First-principles data

Calculations on PbB2SiO6 (space group R-3) with DFT (r2SCAN) yield a volume of 10.4 Å^3/atom.
Measurements on unstrained MgO (Fm-3m) find a band gap of 7.6 eV. With HLE17, we obtain for cubic MgO (space group Fm-3m) (+1.5% uniaxial strain along [111], other dimensions held) a calculated smallest direct gap of 5.454 eV.
Measurements on SiO2 (rutile (stishovite), P42/mnm) find a highest zone-centre phonon of 967 cm⁻¹ (Raman scattering). With DFT-PBEsol, we obtain for β-cristobalite SiO2 (space group I-42d) (remark: without LO-TO splitting) a highest phonon wavenumber at q = 0 (without LO–TO splitting) of 1105 cm^-1.
With SevenNet-0 (machine-learned potential), we obtain for ZnCdP4 (space group Pc) a formation energy from the elements of -0.20 eV/atom.
With HISS, we obtain for Ti3NbN4 (space group I4/mmm) a calculated energy band gap of 0.00 eV.
Calculations on MgScNO (space group P4/mmm) (+2.4% uniaxial strain along [001]) with DFT (r2SCAN) yield a strain energy Es of 5.250 meV per atom and a σ_uniaxial (tensile > 0) of 6.566 GPa.
With PET-OMat-S (machine-learned potential), we obtain for tetragonal CdInRh2 (space group P4/mmm) a formation energy from the elements of -0.29 eV/atom.
Calculations on tetragonal Cl4H2KRb (space group I422) with r²SCAN+D4 yield a volume of 24.5 Å^3/atom.
Calculations on rhombohedral CCuN (space group R3m) with AFQMC yield a crystal binding energy relative to isolated atoms of 5.018 eV/atom.
With hybrid DFT (HSE06), we obtain for tetragonal HfIn4Ta (space group P4/mmm) (+1% biaxial strain in the (001) plane) a volume of 22.7 Å^3/atom.
Calculations on tetragonal MgNScY2 (space group P4/mmm) with PET-OMAD-S (machine-learned potential) yield a Voigt–Reuss–Hill shear modulus of 55.98 GPa, a VRH-averaged elastic modulus E of 136.4 GPa, a second-order elastic constant C11 of 141.0 GPa, a second-order elastic constant C12 of 36.92 GPa, a second-order elastic constant C13 of 54.14 GPa and a second-order elastic constant C33 of 160.0 GPa.
Calculations on monoclinic BiInO4 (space group P2/c) (-1.5% biaxial strain in the (001) plane) with DFT (r2SCAN) yield a lowest optical-branch frequency at the BZ center (negative for an imaginary mode) of 104.9 cm^-1.
As measured, unstrained O6Ru2Sr (layered hexagonal, Ru honeycomb, P-31m) has a highest zone-centre phonon of 632.5 cm⁻¹ (powder, 300 K, polarized Raman). Calculations on trigonal O6Ru2Sr (space group P-31m) (-4.5% biaxial strain in the (0001) plane, other dimensions held) with DFT (LDA) (remark: without LO-TO splitting) yield a highest phonon wavenumber at q = 0 (without LO–TO splitting) of 690 cm^-1.
With WC, we obtain for cubic Ca2CuGa (space group Fm-3m) a volume of 22.5 Å^3/atom.
Calculations on GeO2 (space group Fddd) with DFT-PBEsol yield a largest normal-mode wavenumber at the simulation cell's Brillouin-zone center of 797.6 cm^-1.
With PET-OMat-S (machine-learned potential), we obtain for hexagonal CuNi2Ru (space group P-6m2) (+0.5% biaxial strain in the (11-20) plane) (remark: without LO-TO splitting) a highest phonon wavenumber at q = 0 (without LO–TO splitting) of 269 cm^-1.